Within PBEsol, CsTlRuBr6 [P42/mmc] is found to have a volume of 30 A^3/atom. Within PET-OMat-S (machine-learned potential), Y4Co2InGa3 [Cm] (+3% uniaxial deformation along [010]) is found to have a volume of 21 A^3/atom. NbSSe [R3m] was studied in r2SCAN+D3(BJ), where its volume equals 21 A^3/atom. MnFe2Ni [P4/mmm] (biaxial ε∥ = -0.8%, (001) plane) was studied in r2SCAN (remark: doubtful), where its volume equals 12 A^3/atom. AgIn5 [I4/mcm] (at 1 GPa) was studied in PBEsol, where its volume equals 24 A^3/atom. Within PBEsol, Zn2HgS2Te [I-4m2] (at 3 GPa) is found to have a volume of 23 A^3/atom. Within SevenNet-l3i5 (machine-learned potential), TiFeAl [I4mm] (remark: doubtful: it relaxed to a cell whose proportions differ from the given one's by over 8%) is found to have a volume of 13 A^3/atom. C14H4S12 [P21] was studied in HSE06+D3, where its volume equals 17 A^3/atom. In experiments on it, the volume is 16.21 Å³/atom (210 K, diffraction).